Calculated properties

According to DFT-HSE06, Cr$_2$AgLi$_3$O$_8$ (P$\bar{4}$, tetragonal) has a calculated bandgap energy of 3.24 eV. According to DFT-r2SCAN, CaMgSi (P4/nmm) has a calculated bandgap energy of 0.23 eV. As measured, CaMgSi (Pnma) has a band gap of 0.26 eV (photoemission). At the evGW0 level, SrNaBrCl$_2$ (P6$_3$mc, hexagonal) shows a calculated bandgap energy of 7.98 eV. According to an optimally tuned hybrid with spin-orbit coupling, Ag$_4$I$_3$Br (Pm$\bar{3}$m, cubic) has a calculated bandgap energy of 1.80 eV. At the DFT-r2SCAN level, LuRuZn2 (Fm-3m) shows a calculated bandgap energy of 0.00 eV. At the DFT-HSE06 level, Rb2TeI2Cl4 (I4/mmm) shows a calculated bandgap energy of 2.11 eV. According to DFT-HSE06, Sn$_2$Cs$_2$BrCl$_5$ (Pmc2$_1$, orthorhombic) has a calculated bandgap energy of 2.88 eV. At the DFT-HSE06 level, GaPH$_2$Cl$_2$ (Imm2, orthorhombic) shows a calculated bandgap energy of 4.31 eV. According to DFT-HSE06, SrBa$_2$I$_6$ (P$\bar{6}$2m, hexagonal) has a calculated bandgap energy of 3.70 eV. According to DFT-HSE06, YCuAsI (P-3m1) has a calculated bandgap energy of 1.60 eV. According to DD-r2SCANH with spin-orbit coupling, Hg$_4$Mg$_6$Sr$_5$P$_{10}$ (C2/m, monoclinic) has a calculated bandgap energy of 1.53 eV. At the DFT-HSE06 level, orthorhombic perovskite potassium niobate shows a calculated bandgap energy of 3.42 eV.